compound & space group & lab value & theory & remark & average volume per atom [Å3/atom] \\
\hline
AlNbC$_2$ & P3m1, No. 156 & - & DFT-PBEsol & doubtful: the cell's symmetry or starting geometry may have kept it from a lower structure & 12 \\
ordered In$_{0.25}$Al$_{0.75}$P & P$\bar{4}$3m, No. 215 & - & PET-OMat-S (machine-learned potential) & - & 22 \\
CsCl-type RbI & - & RbI (Fm-3m): volume = 49.47 Å³/atom (diffraction) & DFT-PBEsol & - & 41 \\
ordered K$_{0.75}$Na$_{0.25}$F & Pm$\bar{3}$m, No. 221 & - & optB88-vdW & - & 18 \\